Simulation summary

formula; space group; system; expt.; functional; remark; result
SrCu₇O₁₂; Im3̄; neutral O monovacancy, relative to the pure elements, supercell of 40 atoms; -; MACE-MPA-0 (machine-learned potential); -; ΔE_f 0.68 eV
Fe₃Al(100) surface; I4/mmm; slab thickness = 4.0 Å; -; PBEsol+SOC; -; vacuum work function 4.74 eV
HfGeSe(100) surface; P4/nmm; slab thickness = 3.7 Å; -; HSE06 hybrid DFT; doubtful: the k-mesh, or the interpolation on it, may be too coarse; vacuum work function 4.38 eV
Ir₂Ni₅Ga; Fmmm; -; -; vdW-DF2; doubtful: it includes the strain energy of another functional's geometry; E_form 0.07 eV/atom
TaNbGe; Pnma; Ge-site Si, 1/8 substitution; -; HSE06 hybrid DFT; doubtful: it includes the strain energy of another functional's geometry; ΔE_sub -0.50 eV
NiBiTe(110) surface; Pmn2₁; slab thickness = 12.7 Å; -; r2SCAN meta-GGA; -; average DOS within approximately ±0.2 eV of the Fermi level 0.584 states/eV per atom
wolframite-type ScTaO₄; -; Ta-site Re, 1/4 substitution; -; PET-OMat-S (machine-learned potential); -; ΔE_sub 5.95 eV
TlHgAsS3; Cmce; Au substituting for Hg, 1 in 4; -; r2SCAN meta-GGA; doubtful; ΔE_sub 1.02 eV
LiLaGe₂(001) surface; Pnma; slab thickness = 21.5 Å; -; r²SCAN+SOC; doubtful: it includes the strain energy of another functional's geometry; surface energy 1.05 J m-2
NbRhNi; Amm2; (100) surface, 9.6 Å film; -; MS0; -; average DOS within approximately ±0.2 eV of the Fermi level 0.725 states/eV per atom
SiSnBi; Cm; -; -; SevenNet-l3i5 (machine-learned potential); -; "G_VRH 9.37 GPa; VRH Young's modulus 25.94 GPa; ν (Hill average) 0.383; longitudinal sound speed in the polycrystalline material 2.547 km s⁻¹; S-wave velocity of the polycrystalline material 1.108 km s⁻¹; Debye temperature (elastic) 126.1 K"
MgScPd₄Ga₂(101̄0) surface; R3̄m; slab thickness = 5.1 Å; -; DFT (PBEsol); -; vacuum work function 4.00 eV
In₂AlPSb₂; Cm; neutral antisite P on the Al sublattice (next to 2 P and 2 Sb), 36-atom host supercell; -; DFT-LDA; -; "computed max. energy gap near E_F 0.202 eV; computed highest occupied to lowest unoccupied eigenvalue gap 0.202 eV"
K₆CdTe₄; P6₃mc; neutral K monovacancy (9-fold site), 44-atom host supercell; undoped K6CdTe4 (P63mc): band gap 2.51 eV (powder, optical); N12-SX; -; "computed max. energy gap near E_F 2.298 eV; total magnetic moment per cell 1 μ_B; largest atomic spin magnetic moment 0.111 μ_B"
CdHg2ZnS4; I-42m; -; -; HSE06 hybrid DFT; -; average volume per atom 24.2 Å³/atom
Mo2Ir3Rh3; P-6m2; neutral N interstitial, 24-atom cell; -; rev-vdW-DF2; -; average DOS within approximately ±0.4 eV of the Fermi level 0.768 states/eV per atom